Computed values

BLYP predicts that Sn₃CuAu₂ (C2/m) (remark: without LO-TO splitting) has an ω_max(Γ) of 174 1/cm.
DFT-LDA predicts that Al₂NbTi₃C₂ (P3m1) has an average volume per atom of 13.4 Å³/atom.
DFT (PBE) predicts that NaAsF₆ (Fm3̄m) (at the lattice parameters of NaSbF₆) has a Poisson's ratio (Voigt–Reuss–Hill average) of 0.305, a longitudinal sound velocity v_l (polycrystalline) of 2.581 km s⁻¹, a polycrystalline transverse sound velocity of 1.366 km s⁻¹ and a θ_D from the mean sound velocity of 169.8 K.
DFT (PBE) predicts that B₂AsSb (P4̄m2) (+2% (001) biaxial strain) has a strain energy E_s of 8.804 meV/atom and a ⟨σ_∥⟩ (tension positive) of 4.467 GPa.
DFT (PBE) predicts that simple cubic Si has an average volume per atom of 16.3 Å³/atom. Experimentally, Si (Fd-3m) has a volume of 20.02 Å³/atom (300 K, diffraction).
SevenNet-0 (machine-learned potential) predicts that Pd₂ThGe₂ (I4/mmm) has a ΔH_f of -0.82 eV/atom.
DFT (PBE) predicts that SiSbAsO7 (P63) (+2.4% biaxial strain in the (11-20) plane) has a length of lattice vector c of 13.48 Å, a density of 3.754 g/cm3, a mean NN distance of 1.768 Å, a min. Si–1NN distance of 1.780 Å, a longest center-to-vertex distance in the Si coordination polyhedron of 1.852 Å and a lattice strain perpendicular to the (112̄0) planes of -1.231 %.
PBEsol0 predicts that In₂Sc₂YN₅ (Imm2) has a calculated direct gap E_g,dir of 2.704 eV.
AM05 predicts that In3P2Sb (P3m1) (remark: doubtful) has an isotropic shear modulus μ (Hill approximation) of 23.19 GPa, a Hill-averaged Young's modulus of 60.75 GPa, an elastic stiffness coefficient c11 of 85.10 GPa, an elastic stiffness coefficient c12 of 42.44 GPa, an elastic stiffness coefficient c13 of 29.79 GPa and an elastic stiffness coefficient c33 of 104.4 GPa.
EAM (force field) gives PtAg (P6̄m2) an average volume per atom of 15.5 Å³/atom.
SevenNet-0 (machine-learned potential) predicts that an ultrathin sheet of BO₂N (in-plane uniaxial ε = +1%, ⊥ shortest lattice translation) has a strain energy E_s of 0.583 meV/atom and a σ_2D (uniaxial, tensile positive) of 1.067 N/m.
DFT (PBEsol) predicts that W₃ZrHf₄C₈ (Cm) (-2.4% (001) biaxial strain) has an electronic DOS in a window of about ±0.4 eV centered on the Fermi energy of 0.262 states/eV per atom and a ⟨σ_∥⟩ (tension positive) of -15.77 GPa.
DFT (PBE) predicts that GaIn₂Sb₃ (Imm2) (remark: without LO-TO splitting) has an ω_max(Γ) of 194 1/cm.
RPBE predicts that IrCoMo₆ (Pm3̄) has a magnetization M of 0.24 μB per atom.
DFT (PBE) predicts that PdCr₂Ru (P4/mmm) has a magnetization M of 0.00 μB per atom.
r2SCAN meta-GGA predicts that ZnHgCdTe₃ (Cm) has an a of 15.03 Å, a b lattice parameter of 4.524 Å, a length of lattice vector c of 6.430 Å, a density of 6.395 g/cm3, a mean NN distance of 2.712 Å and an angle β between the conventional lattice vectors a and c of 115.3 deg.